compound, symmetry, experiment, method, remark, formation energy [eV/atom]
SrCuSn2Si, I4mm, -, r²SCAN+rVV10, -, -0.32
high-cristobalite aluminum orthophosphate, -, "AlPO4 (P3221): formation enthalpy -1734 kJ/mol, or -2.995 eV/atom (298.15 K, HF solution calorimetry of Juza et al.)", HSE06, -, -2.85
elpasolite CLLC, -, -, LDA, -, -2.35
Sc2In2YN5, "R3m, no. 160", -, HSE06, doubtful: it includes the strain energy of another functional's geometry, -1.10
Ti5MoAl2C4, P3m1, -, r²SCAN+SOC, -, -0.84
BaSr2La3N3O3, "Cm, no. 8", -, r2SCAN, -, -2.18
Ti4BN3, R-3m, -, r2SCAN, -, -1.60
La2CF2, "P-3m1, no. 164", -, RPA@r²SCAN, -, -2.40
KLiSO4, F-43m, -, vdW-DF2, -, -2.00
NiMgS2, P-4m2, -, rVV10, -, -0.71
MnFeAl, P4/nmm, -, rMS-RPBEl, doubtful, -0.17
Sc2IrCo, "Fm-3m, no. 225", -, SCAN+rVV10, -, -0.86
Sr2Au2GeSi, "P4mm, no. 99", -, PET-OMat-S (machine-learned potential), -, -0.49
InGa2Si, "Pmmm, no. 47", -, TM, doubtful: it includes the strain energy of another functional's geometry, 0.13
YSi2, P6/mmm, -, LDA, -, -0.62
Ti3AlB4, "Pmmm, no. 47", -, r2SCAN, -, -0.92